When the Ca2GeO4 (100) surface [Fd-3m, #227] (atoms: as cut) is calculated with r2SCAN+rVV10, the semi-local DFT ionization potential (IP) is 6.02 eV and the E_vac − E_CBM (semilocal DFT) is 3.07 eV.
When the Ta4CoBe (001) surface [I422, #97] (without spin polarization) is calculated with DFT (r2SCAN), the E_vac − EF is 4.46 eV.
We ran r2SCAN+rVV10 on the BiZr2O2 (102) surface [I4/mmm, #139] and found that its E_vac − EF is 3.69 eV.
When BiAlTe [Pnma, #62] is calculated with r2SCAN+rVV10, the bulk modulus is 27 GPa.
When TcFe12 [R-3, #148] is calculated with DFT (r2SCAN), the atomic volume is 11.9 Å3/atom.
When D022-TiGa3 is calculated with DFT (PBEsol), the magnetic moment per atom is 0.00 μB/atom.
When the Fe13Ge3 (210) surface [Pm-3m, #221] is calculated with DFT (r2SCAN), the surface energy σ is 2.02 J/m^2.
We ran r2SCAN+U, scaled to measurement on Mg3MoN4 [Pmn2_1, #31] and found that its Mn²⁺ emission energy (r2SCAN+U) is 2.18 eV.
When the (102) surface of RbCu4S3 [P4/mmm] is calculated with DFT (r2SCAN), the hydrogen adsorption energy calculated with the r²SCAN functional is 0.27 eV, the chlorine adsorption energy calculated with the r²SCAN functional is -0.17 eV and the E_ads(H) − E_ads(Cl) (r2SCAN) is 0.44 eV.
When Hf2MoO6 [P-1, #2] is calculated with r2SCAN+U, the elastic shear modulus is 115 GPa and the modulus of elasticity in tension is 297 GPa.
We ran r2SCAN+rVV10 on ZrTaN [P4/nmm, #129] (without spin polarization) and found that its enthalpy of formation is -1.32 eV/atom.
We ran DFT (r2SCAN) on SrPdAl6 [P4/mmm, #123] and found that its theoretical electronic band gap is 0.00 eV.
When HfO2 (P21/c) is measured, the volume is 11.53 Å³/atom (diffraction). We ran DFT (r2SCAN) on HfO2 [Cc] (no spin) and found that its atomic volume is 11.3 Å3/atom.
We ran r2SCAN, against HSE06's band edges on an interstitial boron atom (B_i) in PdSe [P4_2/mbc, #135] and found that its distance of the deepest charge transition level from the closer band edge is 0.27 eV.
We ran DFT (r2SCAN) on Ba2YTaO6 [I4/m, #87] and found that its high-frequency dielectric constant ε∞ (r2SCAN) is 4.26.
When AuSn15Te16 [R3m, #160] is calculated with r2SCAN+rVV10, the bulk modulus is 34 GPa.
We ran hybrid DFT (HSE06) on K4Bi2O5 [P-1] and found that its theoretical electronic band gap is 3.68 eV.
When Mg2ZnSeS2 [Cmc2_1, #36] is calculated with r2SCAN+rVV10, the enthalpy of formation is -1.36 eV/atom.
We ran DFT (r2SCAN) on Ac2Au3Zn [Fmmm, #69] and found that its enthalpy of formation is -0.84 eV/atom.
When wurtzite LiCl is calculated with HSE06+D3, the magnetic moment per atom is 0.00 μB/atom.
When Cs12Pb11GaBr24Cl12 [Cm, #8] is calculated with HSEsol (remark: the magnetic order is undecided), the maximum magnetic moment on an individual atom is 0.28 Bohr magnetons and the magnetisation μ0M is 0.01 T.
We ran the study of adsorption in HSE06 (starting from r2SCAN's structures) on the (001) surface of Nb2S [C2/m] and found that its energy of hydrogen adsorption with the Heyd–Scuseria–Ernzerhof (HSE06) functional is -0.37 eV.
We ran DD-r2SCANH with spin-orbit coupling on CuAu-type InGaP2 and found that its DD-r2SCANH minimum direct gap minus fundamental gap is 0.00 eV.
When Gd3Y5O12 [R-3, #148] (face: (0 0 1)) is calculated with DFT (r2SCAN), the A({001})/A_total from the Wulff construction is 25 %.